Simulation summary

revPBE+D3(BJ) run on aluminum nitride AlN finished: volume = 10.3 Å³ per atom [measured: volume = 10.43 Å³/atom (diffraction)]
LDA run on rhenium niobium molybdenum sulfide ReNbMo₂S₈ (P6̄m2) finished: net magnetic moment = 0.00 μB per atom
GFN1-xTB (tight binding) run on aluminum arsenide AlAs finished: transverse speed of sound in a polycrystal = 2.655 km/s, elastic Debye temperature = 317.2 K [measured: Debye temperature = 417 K (sphalerite)]
PBE+D3(BJ) run on InGaN2 (Cm), +5.4% shear strain between [100] and [010] finished: calculated band gap = 0.30 eV [measured: In0.5Ga0.5N (alloy, wurtzite, P63mc): band gap = 1.75 eV (film, 295 K, optical absorption)]
PET-OMat-S (machine-learned potential) run on VMnAg5 (Cm) (remark: not the ground state) finished: formation energy = 0.24 eV per atom
PBE run on AuAlSn2 (P-3m1) finished: calculated band gap = 0.00 eV
PBEsol run on WSeTe, sheet, +2% biaxial strain in its plane (remark: without LO-TO splitting) finished: highest zone-center phonon frequency = 277 cm⁻¹
PBE+D3 run on wurtzite ZnS (P6₃mc), -1.2% biaxial strain parallel to (112̄0) finished: energy relative to the unstrained cell = 2.346 meV/atom, mean in-plane stress, positive in tension = -1.500 GPa